Computed values

VAgZn2 (P4/mmm)
functional: DFT (r2SCAN)
density: 8.308 g/cm³
mean distance to the nearest neighbour: 2.694 Å
lattice constant a: 2.725 Å
lattice constant c: 7.793 Å
mean distance from the Zn site to its 12 nearest neighbours: 2.736 Å

Zr3O (R-3c)
functional: DFT (r2SCAN)
density: 6.684 g/cm³
mean distance to the nearest neighbour: 2.270 Å
lattice constant a: 5.657 Å
lattice constant c: 15.58 Å
mean distance from the O site to its 6 nearest neighbours: 2.270 Å
observed: a = 5.63, c = 15.592 Å (diffraction)